Computed values

Task: estimate the WC result for FeLiO6Ti2 (R3, rhombohedral) (remark: not the ground state).
Answer: largest on-site spin moment 3.908 Bohr magnetons

Q: What does r2SCAN give for the (0001) surface of NpI3 (P63/m) (6.8 Å film) (remark: not the ground state)?
A: The largest on-site spin moment is 4.026 Bohr magnetons.

Experiment gives MnO2 (P42/mnm) an ordered moment of 2.34 μB (for Mn).
Q: What does HSE06 give for hollandite-type manganese(IV) oxide (remark: not the ground state)?
A: The largest on-site spin moment is 2.768 Bohr magnetons.

Experimentally, CrCl3 (R-3) has an ordered moment of 2.86 μB (single crystal, for Cr, 5.5 K, single-crystal neutron diffraction).
Q: What does vdW-DF-cx give for rhombohedral chromium trichloride?
A: The largest on-site spin moment is 2.950 Bohr magnetons.